First-principles data

IrNi2Sb6 (P-31m); SevenNet-l3i5 (machine-learned potential) (remark: doubtful: it relaxed to a cell whose proportions differ from the given one's by over 8%); V/N: 22.2 Å³ per atom
MnSbSe2Br (Pnma); PBEsol (remark: not the ground state); V/N: 24.3 Å³ per atom [expt.: volume 25.57 Å³/atom (diffraction)]
La8P4Se2S (C2/m); r2SCAN; V/N: 29.3 Å³ per atom
Zr4Rh4SbAs3 (P-43m); PET-MAD-S 1.6 (machine-learned potential); V/N: 19.3 Å³ per atom
Ta2WTe3S3 (Cm); r2SCAN+D3(BJ); V/N: 22.8 Å³ per atom
Sc2LiAlGa (Pmc21); r2SCAN+rVV10; V/N: 19.6 Å³ per atom
AuCu2Al3 (P4/mmm); EAM (force field); V/N: 15.7 Å³ per atom
LaRhPtAl2 (P4/nmm); r2SCAN; V/N: 19.1 Å³ per atom
InI2 (Pnna); r2SCAN; V/N: 44.8 Å³ per atom [expt.: volume 42.98 Å³/atom (diffraction)]
HfZrSi4 (P-1); r2SCAN; V/N: 16.5 Å³ per atom
CaCd2TeO6 (R3); PBEsol; V/N: 13.2 Å³ per atom
TaMo3Ru10Co2 (I4/mmm); r2SCAN; V/N: 13.8 Å³ per atom